Calculated properties

Within HSE, orthorhombic Cd3MgS2Te2 (Pmm2) (biaxially strained by +1.6% in the (100) plane, cell otherwise fixed) is found to have a theoretical minimum direct band gap of 1.644 eV.

monoclinic Ge2Te5 (C2/m) was studied in M11 (remark: doubtful), where its theoretical minimum direct band gap equals 3.768 eV.

Within SOGGA11-X, Gd2S3-type Y2O3 (Pnma) (+1.6% biaxial strain in the (001) plane) is found to have a theoretical minimum direct band gap of 6.389 eV. When unstrained Y2O3 (Ia-3) is measured, the optical gap is 5.61 eV (polycrystal, Tauc analysis of the UV absorption edge).

Within HSE, Ag2Te3 (Fdd2) (+3.6% shear strain between [001] and [100]) is found to have a theoretical minimum direct band gap of 0.929 eV.

Within RS-DDH+SOC, orthorhombic C2H3P (Cmc2_1) is found to have a theoretical minimum direct band gap of 6.188 eV.

Within SOGGA11-X, PdS6Br2 (P-1) is found to have a theoretical minimum direct band gap of 4.024 eV.

triclinic Ag2InAlS2TeSe (P1) was studied in HSE, where its theoretical minimum direct band gap equals 1.743 eV.

Within vdW-DF-C09, Ba2Ge2AsP3 (C2) (+1.6% uniaxial strain along [001], other dimensions held) is found to have a theoretical minimum direct band gap of 0.404 eV.

Within HISS, triclinic C20H16 (P-1) is found to have a theoretical minimum direct band gap of 4.093 eV.

trigonal PbMgS2 (P3m1) was studied in rev-vdW-DF2, where its theoretical minimum direct band gap equals 1.603 eV.

α-PbO (P4/nmm) (+2.25% shear strain between [100] and [001]) was studied in HSE, where its theoretical minimum direct band gap equals 3.261 eV. When unstrained PbO (P4/nmm) is measured, the smallest direct gap is 2.84 eV (300 K, optical absorption).

orthorhombic copper(I) dicyanamide (Pnma) (P = 8 GPa) was studied in HSE, where its theoretical minimum direct band gap equals 3.587 eV.

Within DFT-LDA, rhombohedral SrPdSb2O6 (R3) is found to have a theoretical minimum direct band gap of 0.688 eV.

Within HSE06+D3, C4H5F3O3 (P-1) (at 4.5 GPa) is found to have a theoretical minimum direct band gap of 6.804 eV.

La3CuSnS7 (P63) was studied in vdW-DF3-opt2, where its theoretical minimum direct band gap equals 1.877 eV.

Within HSE12, tetragonal Li5PTe (P4/mmm) (using the Li5PSe cell parameters) is found to have a theoretical minimum direct band gap of 2.633 eV and a hole effective mass (harmonic mean over directions) of 0.432 m_e.

trigonal Li2ThBi2 (P-3m1) was studied in DD-r²SCANH, where its theoretical minimum direct band gap equals 1.517 eV.

Within HSE, monoclinic BaCdTiSe4 (P2_1/m) is found to have a theoretical minimum direct band gap of 2.527 eV.

Within GFN1-xTB (tight binding), monoclinic Ti3SnO8 (P2) is found to have a theoretical minimum direct band gap of 1.972 eV.

Within B1WC, tetragonal In3Ga2P4As (I-4m2) is found to have a theoretical minimum direct band gap of 1.363 eV.

Within PBEsol+D3(BJ), rhombohedral SiBiTe3 (R-3) is found to have a theoretical minimum direct band gap of 0.299 eV. In experiments on it, the band gap is 0.25 eV (infrared absorption edge).

cubic Rb2ZrBr6 (Fm-3m) was studied in HSE06+SOC, where its theoretical minimum direct band gap equals 3.718 eV.

tetragonal Ge2SiN4 (I-42d) ([001] axis strained uniaxially by +2%) was studied in GW (G0W0@r²SCAN), where its theoretical minimum direct band gap equals 4.649 eV and its median energy of optical transitions equals 10.90 eV.

Within HSE, trigonal RbKNaSb (P-3m1) is found to have a theoretical minimum direct band gap of 0.870 eV, a Voigt–Reuss–Hill shear modulus of 9.29 GPa, a Young's modulus E in the Hill approximation of 22.87 GPa, an elastic constant C11 of 30.33 GPa, an elastic constant C12 of 9.15 GPa and an elastic constant C13 of 6.73 GPa.